Within BEEF-vdW, orthorhombic Sb2S3 is found to have a theoretical smallest direct band-gap energy Eg,dir of 1.48 eV. As measured, it has a smallest direct gap of 1.72 eV (single crystal, direct, optical absorption).
Within HSEsol, NaBa2Cu3S5 [C2/m, No. 12] is found to have a theoretical smallest direct band-gap energy Eg,dir of 2.09 eV.
xenotime YPO4 [I41/amd] was studied in vdW-DF2, where its theoretical smallest direct band-gap energy Eg,dir equals 5.65 eV. Experimentally, it has an optical gap of 8.55 eV (powder, 7 K, exciton peak in VUV luminescence excitation spectrum).
K3B6O10Br [R3m, No. 160] was studied in HSEsol, where its theoretical smallest direct band-gap energy Eg,dir equals 6.61 eV.
Within RPBE, stephanite (Ag5SbS4) (remark: it relaxed far from the starting structure) is found to have a theoretical smallest direct band-gap energy Eg,dir of 0.93 eV. In the lab, Ag5SbS4 (Cmc21) shows a band gap of 1.62 eV (stephanite, powder, diffuse reflectance spectroscopy).
Within MS2, α-Cd3P2 [P4_2/nmc, No. 137] is found to have a theoretical smallest direct band-gap energy Eg,dir of 0.17 eV. In the lab, Cd3P2 (P42/nmc) shows a band gap of 0.5 eV.
NbFeSb [F-43m] was studied in BLYP, where its theoretical smallest direct band-gap energy Eg,dir equals 1.10 eV.
Within vdW-DF-cx, CuAs2O4 [P42/mbc] is found to have a theoretical smallest direct band-gap energy Eg,dir of 1.08 eV.
Within mBJ, Cs2HgSn3Se8 [P212121] (on the r2SCAN+rVV10 structure) is found to have a theoretical smallest direct band-gap energy Eg,dir of 1.74 eV. In experiments on it, the band gap is 1.96 eV (orthorhombic).
Within r2SCANh, tetragonal KBH4 is found to have a theoretical smallest direct band-gap energy Eg,dir of 7.30 eV.
Within G0W0 from HSE06, VMoO5 [P4/n] (on the r2SCAN+U+rVV10 structure) is found to have a theoretical smallest direct band-gap energy Eg,dir of 3.63 eV. Experiment gives it an optical gap of 0.9 eV (direct allowed plot, lower of two edges, photoacoustic spectroscopy).
Within TASK, Fe2BP3O12 [P6_3/m, No. 176] (after r2SCAN+U structural relaxation) is found to have a theoretical smallest direct band-gap energy Eg,dir of 2.96 eV.
Ag6Mo10O33 [P-1, No. 2] was studied in PBEsol (remark: it relaxed far from the starting structure), where its theoretical smallest direct band-gap energy Eg,dir equals 1.66 eV.
AuI [P4_2/ncm, No. 138] was studied in r2SCANh, where its theoretical smallest direct band-gap energy Eg,dir equals 2.99 eV.
Within G0W0 from HSE06, antifluorite Mg2Si (r2SCAN-optimized structure) is found to have a theoretical smallest direct band-gap energy Eg,dir of 2.69 eV. When it is measured, the smallest direct gap is 2.17 eV.
Within HSE06, MnPS3 [C2/m] is found to have a theoretical smallest direct band-gap energy Eg,dir of 3.21 eV. Measurements on it find a band gap of 3.0 eV.
Tl3AsSe3 [R3m] (on the r2SCAN+rVV10 structure) was studied in QSGW with the vertex, where its theoretical smallest direct band-gap energy Eg,dir equals 1.46 eV. As measured, Tl3AsSe3 (R3m) has a band gap of 1.3 eV.
Within LDA, KB3O5 [P2_1/c, No. 14] is found to have a theoretical smallest direct band-gap energy Eg,dir of 5.23 eV.
Within G0W0 from HSE06, Tl2Hg3Se4 [C2/c, No. 15] (based on the r²SCAN-rVV10 crystal structure) is found to have a theoretical smallest direct band-gap energy Eg,dir of 2.17 eV. When it is measured, the optical gap is 1.57 eV (at an unstated temperature).
chalcopyrite CuGaTe2 was studied in PBE0, where its theoretical smallest direct band-gap energy Eg,dir equals 1.95 eV. Experiment gives it a band gap of 1.2 eV (chalcopyrite, 300 K).
Within PBE0, Tm2S3 [Ia-3, No. 206] (r2SCAN-optimized structure) (remark: 4f levels left out) is found to have a theoretical smallest direct band-gap energy Eg,dir of 3.89 eV.
BaMnO3 [P6_3mc, No. 186] was studied in HSE06+D3, where its theoretical smallest direct band-gap energy Eg,dir equals 4.01 eV.
La2ZrS5 [Pnma, No. 62] (r2SCAN-optimized structure) was studied in r2SCANh, where its theoretical smallest direct band-gap energy Eg,dir equals 1.96 eV.
SrB4O7 [Pmn21] was studied in vdW-DF-cx, where its theoretical smallest direct band-gap energy Eg,dir equals 7.69 eV.